{"compound": "CaPtBi", "space_group": "F-43m", "method": "r2SCAN+rVV10", "volume [Å³/atom]": 25.3}
{"compound": "SnTi₂PbO₆", "space_group": "#1", "method": "r2SCAN+rVV10", "volume [Å³/atom]": 14.3}
{"compound": "Mg₂I₃", "space_group": "#162", "method": "r2SCAN+rVV10", "volume [Å³/atom]": 36.9}
{"compound": "ZrLi₂Te₃", "space_group": "#12", "method": "BEEF-vdW", "volume [Å³/atom]": 26.5}
{"compound": "Cd₃O₂Cl₂", "space_group": "#14", "method": "r²SCAN", "volume [Å³/atom]": 18.5}
{"compound": "ScRa₃Po₂S₃", "space_group": "#129", "method": "r2SCAN+rVV10", "volume [Å³/atom]": 35.2}
{"compound": "FeB-type ThSi", "method": "GGA-PBE", "volume [Å³/atom]": 24.3, "lab value": "volume = 24.08 Å³/atom (diffraction)"}
{"compound": "SnCl₂F₂", "space_group": "#139", "method": "r2SCAN+rVV10", "volume [Å³/atom]": 23.6}
{"compound": "RbGeBr₃", "space_group": "#7", "method": "r2SCAN+rVV10", "volume [Å³/atom]": 34.0, "lab value": "RbGeBr3 (Pna21): volume = 34.80 Å³/atom (diffraction)"}
{"compound": "NaReN2", "space_group": "P63/mmc", "method": "r²SCAN", "volume [Å³/atom]": 10.6}
{"compound": "Zr₂BaS₄", "space_group": "#139", "method": "r2SCAN+rVV10", "volume [Å³/atom]": 23.8}
{"compound": "Rh₃BaB₂", "space_group": "#191", "method": "GGA-PBE", "volume [Å³/atom]": 14.2}
{"compound": "LiYF4", "space_group": "I41/a", "method": "r²SCAN", "volume [Å³/atom]": 11.9, "lab value": "volume = 11.93 Å³/atom (diffraction)"}
{"compound": "Bi₂Ni₂ZrTb", "space_group": "#115", "method": "r²SCAN", "volume [Å³/atom]": 21.2}
{"compound": "SnPdLa", "space_group": "#62", "method": "GGA-PBEsol", "volume [Å³/atom]": 23.6}
{"compound": "In₂TeO₆", "space_group": "#150", "method": "HSE06+D3", "volume [Å³/atom]": 12.1}
{"compound": "zinc-blende ZnPo", "method": "r2SCAN+rVV10", "volume [Å³/atom]": 31.1, "lab value": "volume = 31.39 Å³/atom (diffraction)"}
{"compound": "SnGa₂InAu₂", "space_group": "#42", "method": "r2SCAN+rVV10", "volume [Å³/atom]": 20.1}
{"compound": "BeSr₃O₃Te", "space_group": "#194", "method": "r²SCAN", "volume [Å³/atom]": 22.3}
{"compound": "SnZnPb₃Ge₄O₁₄", "space_group": "#5", "method": "r²SCAN", "volume [Å³/atom]": 14.2}
{"compound": "CaSr₂TeO₆", "space_group": "#12", "method": "r²SCAN", "volume [Å³/atom]": 13.9, "lab value": "CaSr2TeO6 (P21/c): volume = 13.91 Å³/atom (diffraction)"}
{"compound": "PbRhP", "space_group": "#129", "method": "r²SCAN", "volume [Å³/atom]": 20.0}
{"compound": "InAuEr", "space_group": "#189", "method": "r²SCAN", "volume [Å³/atom]": 22.2, "lab value": "volume = 21.80 Å³/atom (diffraction)"}
{"compound": "TlIF4", "space_group": "P4/m", "method": "vdW-DF-cx", "volume [Å³/atom]": 22.6}